DFT results

| Compound | Symmetry | Case | Theory | Remark | Result | lab value |
|---|---|---|---|---|---|---|
| scandium indium aluminum nitride Sc$_3$InAlN$_5$ | Imm2 | (010) facet, 9.0 Å thick layer | vdW-DF | - | CBM depth below vacuum 2.91 eV | - |
| ZrTiN$_2$O | Cc | - | PBE | - | bulk modulus B$_0$ 185 GPa | - |
| indium gallium oxide InGaO$_3$ | Cm | - | PBEsol | - | ΔE$_f$ -1.73 eV atom⁻¹ | - |
| PtSn4-type IrSn$_4$ | - | (001) facet, 9.5 Å thick layer | rev-vdW-DF2 | - | work function 4.34 eV | - |
| Ta-V-W compound Ta$_2$VW$_3$ | Cmmm | (010) facet, 6.8 Å thick layer | PBEsol | - | DOS within ~0.2 eV of E$_F$ 0.937 states/eV per atom | - |
| rock-salt CaO | Fm-3m | - | PBEsol | - | atomic volume 13.5 Å³ per atom | volume 13.92 Å³/atom (300 K, diffraction) |
| GeSb2Te4 | R3m | sheet, 1 layer | rev-vdW-DF2 | - | average distance from each atom to its closest neighbor 2.981 Å; height difference Δz between the highest and lowest atoms 11.14 Å; cell length a 4.237 Å | - |
| W$_2$Se$_3$Te | Cm | neutral W$_\text{Te}$, 24-atom host supercell, chemical potentials taken from the elemental phases | r²SCAN+rVV10 | doubtful: it includes the strain energy of another functional's geometry | formation energy 5.25 eV | - |
| Au2S3 | Fdd2 | (010) surface, 7.2 Å film | PBE | - | valence band maximum below the vacuum level 5.26 eV | - |
| hafnium zirconium nitride Hf$_2$Zr$_3$N$_5$ | C2/m | - | PBEsol | - | lowest ω$_{opt}$(Γ) (< 0 if imaginary) 118.8 cm⁻¹ | - |
| MgCd2ZnO4 | Pm | neutral Mg-on-Zn antisite, 32-atom cell, from the pure elements | r²SCAN | doubtful: it includes the strain energy of another functional's geometry | formation energy -2.55 eV | - |
| cubic CsCdBr$_3$ | - | - | PBEsol | - | calculated energy gap 0.68 eV | CsCdBr3 (P63/mmc): optical gap 4.1 eV (experimental value quoted from earlier work) |
| gallium aluminum arsenide Ga$_2$AlAs$_3$ | Cm | - | PBE | - | calculated largest energy gap near the Fermi level 0.721 eV; calculated electronic gap between occupied and empty levels 0.721 eV | - |
| Mn2SeTe | P4mm | - | LDA | doubtful: it includes the strain energy of another functional's geometry | ΔE$_f$ -0.02 eV atom⁻¹ | - |
| monoclinic ordered In$_{0.125}$Ga$_{0.125}$Al$_{0.75}$P$_{0.75}$As$_{0.25}$ | Cm, #8 | - | PBEsol | - | average distance between Ga and its 4 nearest neighbours 2.364 Å; average distance between In and its 4 nearest neighbours 2.509 Å | - |
| calcium zirconium oxide CaZrO$_3$ | P3m1 | neutral v$_\text{Zr}$, 30-atom supercell, +2% in-plane biaxial strain, (0001)-oriented in the ordered crystal's frame | LDA | - | average outward displacement of the defect's nearest neighbors -0.291 Å; greatest distance moved by any host atom 1.020 Å | - |
| Bi5SbSeTe5 | P3m1 | neutral Sb interstitial, 36-atom cell, from the pure elements | r²SCAN+D3(BJ) | doubtful: it includes the strain energy of another functional's geometry | formation energy 2.43 eV | - |
| barium cobalt nickel arsenide BaCoNiAs$_2$ | I$\bar{4}$m2 | (100) facet, 5.9 Å thick layer | LDA | doubtful: it includes the strain energy of another functional's geometry | surface energy γ 1.17 J m-2 | - |
| titanium iridium oxide TiIrO$_4$ | Cmmm | - | MACE-MPA-0 (machine-learned potential) | - | lowest ω$_{opt}$(Γ) (< 0 if imaginary) -174.8 cm⁻¹ | - |
| MnP2SnS6 | - | sheet | r²SCAN | - | effective mass of electrons 1.48 m_0 | - |
| SnGeCSi9 | Cm | - | PET-OMAD-S (machine-learned potential) | - | bulk modulus B$_0$ 88 GPa | - |
| LiAlO2 | P41212 | (001) surface, 14.1 Å film | PBE0@PBE | - | valence band maximum below the vacuum level 8.06 eV | - |
| Sc3Pb | I4/mmm | (100) surface, 6.5 Å film | rVV10 | - | work function 3.64 eV | - |
| Bi$_2$OS$_2$ | P4/nmm | two-dimensional (2D) nanosheet, 2 monolayers | PBE+D3(BJ) | - | valence band maximum below the vacuum level 5.02 eV | - |